DFT results

| compound | symmetry | system | functional | remark | result | measured |
|---|---|---|---|---|---|---|
| tetragonal MoAl<sub>4</sub> | I4/m, tetragonal | (100) slab, t<sub>film</sub> = 9.8 Å | DFT-PBEsol | - | γ<sub>surf</sub> 1.96 J/m² | - |
| orthorhombic neptunium (Np) | Pnma, orthorhombic | (001) slab, t<sub>film</sub> = 8.3 Å | r²SCAN+SOC | - | theoretical bandgap 0.00 eV | bulk Np (Pnma): band gap = 0 eV (a metal, no gap) |
| YBiV2O8 | I-4m2 | H substituting for O (site 2 of 2), 12.5% H | evGW0@r²SCAN | - | theoretical max. energy gap near E<sub>F</sub> 2.946 eV; theoretical ε(lowest unoccupied) − ε(highest occupied) 2.946 eV | undoped Bi0.5Y0.5VO4 (alloy, I41/amd): band gap = 2.7 eV (diffuse reflectance onset) |
| BaIr4Si4 | I4/m | - | DFT-PBEsol | - | E<sub>f</sub> -0.77 eV per atom | - |
| hexagonal Hf<sub>2</sub>Pt<sub>3</sub>Pd<sub>3</sub> | P6<sub>3</sub>/mmc, hexagonal | neutral Hf vacancy (VHf) (site 1 of 2), 32-atom supercell, elemental reference states | mBEEF | doubtful: it includes the strain energy of another functional's geometry | ΔE<sub>f</sub> 6.63 eV | - |
| tetragonal InGa<sub>2</sub>Te<sub>4</sub> | I-42m, tetragonal | (101) slab, t<sub>film</sub> = 10.9 Å | DFT-HSE06 | - | electron affinity 4.68 eV | - |
| Zr3GeO | Cmcm | - | EV93 | - | average DOS within approximately ±0.2 eV of the Fermi level 0.382 states/eV per atom | - |
| orthorhombic Ag<sub>3</sub>AuS<sub>2</sub> | Ibam, orthorhombic | (010) slab, t<sub>film</sub> = 19.0 Å | MS1 | doubtful: it includes the strain energy of another functional's geometry | γ<sub>surf</sub> 0.13 J/m² | - |